First-principles data

When orthorhombic SnGeSi2O8 (Cmmm, orthorhombic) (-0.8% biaxial strain in the (001) plane) is calculated with HSE03, the calculated smallest direct gap is 3.883 eV.
When petedunnite (CaZnSi2O6) (C2/c, monoclinic) (+0.75% shear strain between [100] and [010]) is calculated with r2SCAN, the calculated smallest direct gap is 5.069 eV.
We ran PBE0 on rhombohedral Pb4S3Se (R-3m, rhombohedral) (-0.8% uniaxial strain along [0001]) and found that its calculated smallest direct gap is 1.450 eV.
When monoclinic GaAlO3 (C2/m) (+1.5% biaxial strain in the (001) plane, other dimensions held) is calculated with PBE0@PBE, the calculated smallest direct gap is 5.723 eV. Measurements on GaAlO3 (alloy, R-3c) find a band gap of 6.45 eV (film, XPS energy-loss onset).
When trigonal CdZnTe2 (P3m1, trigonal) (-2.4% biaxial strain in the (0001) plane) is calculated with GW (G0W0 from PBEsol), the calculated smallest direct gap is 1.277 eV.
When trigonal ZnCdSe2 (P3m1, trigonal) is calculated with HSE06, the calculated smallest direct gap is 1.666 eV. Experiment gives ZnCdSe2 (alloy, F-43m) a band gap of 2.1 eV (experimental value quoted from Adachi's 2009 compilation).
We ran PBEsol on hexagonal Ge3Si (P-6m2, hexagonal) (remark: doubtful: the gap is so narrow that the bands may be crossed or inverted) and found that its calculated smallest direct gap is 0.032 eV.
We ran revPBE on a two-dimensional structure of ZrPtSe4 and found that its calculated smallest direct gap is 0.716 eV.